formula & symmetry & system & experimental value & method & remark & result \\
\hline
Ni3Cu4 & C2/m & (100) surface, 5.4 Å film & - & r2SCAN & - & calculated VBM–CBM gap 0.0 eV \\
rubidium tin antimonide Rb$_{2}$SnSb$_{2}$ & Ibam & - & - & r2SCAN & - & unit-cell edge length a 7.812 angstrom; b-axis length 14.98 angstrom; cell length c 7.497 angstrom \\
(10$\bar{1}$1)-oriented intermetallic Ca$_{4}$Ag$_{2}$Ga surface & R$\bar{3}$m & d$_{slab}$ = 13.1 Å & - & r2SCAN & - & mean density of states in a window of roughly ±0.2 eV centred on E$_{F}$ 0.522 states/eV per atom \\
CsIO$_{3}$ (caesium iodate) & R3m & Si dopant on an I site, doped with 14.3% silicon and biaxially strained by -1.6% in the (0001) plane & undoped CsIO3 (R3m): band gap 4.2 eV (powder) & PBEsol+D3 & - & calculated largest eigenvalue gap in the neighborhood of the Fermi level 2.975 eV; calculated HOMO-LUMO gap 0.000 eV \\
RuNi2Cu2 & R-3m & (10-11) surface, 8.8 Å film & - & HSE06 & - & electron work function 4.6 eV \\
hafnium titanium molybdenum nitride HfTi$_{4}$MoN$_{6}$ & C2/m & (100) surface, d$_{slab}$ = 4.5 Å & - & r²SCAN+D3(BJ)-ATM & - & surface energy σ 3.2 J/m^2 \\
MgNa$_{2}$SiSe$_{4}$ & Fmm2 & - & - & vdW-DF-cx & - & calculated VBM–CBM gap 1.5 eV \\
heterogenite (HCoO$_{2}$) & R$\bar{3}$m & neutral Co monovacancy, 64 atoms per supercell & - & B1WC & - & cell spin magnetic moment 3 μB \\
(10$\bar{1}$0)-oriented intermetallic LaRuZn surface & P$\bar{6}$2m & d$_{slab}$ = 18.0 Å & - & MS-B86bl & - & mean density of states in a window of roughly ±0.2 eV centred on E$_{F}$ 0.491 states/eV per atom \\
Sr2N2Cl & C2/c & (010) surface, 6.1 Å film & - & r2SCAN & - & mean density of states in a window of roughly ±0.2 eV centred on E$_{F}$ 0.355 states/eV per atom \\
yttrium gallium nitride YGaN$_{2}$ & P3m1 & (11$\bar{2}$0) surface, d$_{slab}$ = 3.5 Å & - & HSEsol & doubtful: it includes the strain energy of another functional's geometry & surface energy σ 0.9 J/m^2 \\
B$_{8}$PAs$_{6}$Sb & Cm & neutral As monovacancy (site 4 of 6), supercell size: 32 atoms, reference: pure elements & - & PET-OMat-S (machine-learned potential) & - & formation energy 5.4 eV \\
Ta3Al & Cmcm & (010) surface, 9.5 Å film & - & PBEsol & - & surface energy σ 2.7 J/m^2 \\
yttrium antimonide Y$_{5}$Sb$_{3}$ & P6$_{3}$/mcm & - & - & r²SCAN+rVV10 & - & mean density of states in a window of roughly ±0.4 eV centred on E$_{F}$ 0.711 states/eV per atom \\
(100)-oriented intermetallic AuAg$_{8}$ surface & I4/mmm & d$_{slab}$ = 8.6 Å & - & PET-OMAD-S (machine-learned potential) & - & surface energy σ 1.2 J/m^2 \\
calcium chromium nitride Ca$_{3}$CrN$_{3}$ & Cmcm & (001) surface, d$_{slab}$ = 7.5 Å & - & r2SCAN & - & highest spin magnetic moment among all atomic sites 0.742 μB \\
Ag$_{5}$F$_{4}$Br & I4/m & - & - & HSE06 & - & calculated VBM–CBM gap 1.5 eV \\
Y$_{5}$Se$_{5}$S$_{2}$ & C2/m & P dopant on a S site, 1/6 substitution & - & LDA & doubtful: it includes the strain energy of another functional's geometry & substitution energy 1.9 eV \\
La3Pt2In3 & P-62m & neutral La vacancy, 24-atom cell & - & HSE06 & - & mean density of states in a window of roughly ±0.4 eV centred on E$_{F}$ 0.575 states/eV per atom \\
YbNi4As2 & P42/mnm & (001) surface, 3.7 Å film & - & PBEsol & - & electron work function 4.2 eV \\
intermetallic Hf$_{3}$Fe$_{2}$Ni & P4/mmm & neutral Ni-on-Fe antisite, supercell size: 24 atoms, reference: pure elements & - & PBEsol & - & formation energy -0.1 eV \\
In$_{3}$Ga$_{3}$N$_{5}$As & Cm & - & - & PET-OMat-S (machine-learned potential) & - & cell volume per atom 16 Å3/atom \\
LaZnSn & P63/mmc & Ba substituting for La (site 1 of 2), 1 in 12 & - & r²SCAN+SOC & - & substitution energy 0.4 eV \\
LiH$_{2}$N & C2/c & free-standing 2D crystal, thickness of 3 layers & - & r²SCAN+D3(BJ) & - & conduction-band effective mass 0.57 m_0 \\